Ga2PAs in Cm (+1.5% biaxial strain in the (001) plane) was studied in DFT-PBE, where its average volume per atom equals 22.7 Å³/atom. hexagonal close-packed titanium was studied in SevenNet-0 (machine-learned potential), where its average volume per atom equals 17.4 Å³/atom. Experiment gives Ti (P63/mmc) a volume of 17.64 Å³/atom (diffraction). orthorhombic HfTiV2O8 in Cmm2, #35 was studied in DFT-r2SCAN, where its average volume per atom equals 10.6 Å³/atom. cubic zinc telluride (ZnTe) in F-43m, #216 was studied in DFT-PBEsol, where its average volume per atom equals 27.8 Å³/atom. Experimentally, it has a volume of 28.22 Å³/atom (diffraction). Within DFT-PBEsol, CuBiS2 in R3m is found to have an average volume per atom of 22.6 Å³/atom. Experiment gives CuBiS2 (Pnma) a volume of 21.85 Å³/atom (diffraction). rhombohedral NaAgClBr in R3m, #160 (+1.5% biaxial strain parallel to (0001)) was studied in DFT-PBEsol, where its average volume per atom equals 22.9 Å³/atom. trigonal GeSi3O8 in P312, #149 (P312 chemical order, 38% hetero-pairs) was studied in rigid-ion Morse (force field), where its average volume per atom equals 17.6 Å³/atom. hexagonal TaWSe4 in P-6m2, #187 (+1.5% biaxial strain parallel to (0001)) was studied in PBE+D3(BJ), where its average volume per atom equals 20.9 Å³/atom. NaZn2 in P6/mmm was studied in PW91, where its average volume per atom equals 18.6 Å³/atom. PaIr3 in Pm-3m (-2.4% biaxial strain in the (001) plane) was studied in DFT-r2SCAN, where its average volume per atom equals 16.3 Å³/atom. Experimentally, unstrained PaIr3 (Pm-3m) has a volume of 16.57 Å³/atom (diffraction). PbGeSe3 in P3m1 (-1.5% biaxial strain in the (0001) plane) was studied in rVV10, where its average volume per atom equals 25.9 Å³/atom. Within MACE-MPA-0 (machine-learned potential), monoclinic Cr7MoN8 in Cm, #8 (-0.75% biaxial strain parallel to (001)) is found to have an average volume per atom of 8.4 Å³/atom.